Simulation summary

HSE06@PBE run on β-Si3N4, biaxially strained by -2.4% in the (0001) plane finished: computed Eg = 5.32 eV; vs observed: unstrained Si3N4 (amorphous): band gap 5.0 eV (approximate value)
DFT-PBE run on monoclinic ordered Zr0.5Ti0.5O2 [Pc] finished: computed Eg = 2.85 eV; vs observed: Zr0.5Ti0.5O2 (alloy, Pbcn): band gap 3.65 eV (diffuse reflectance at room temperature)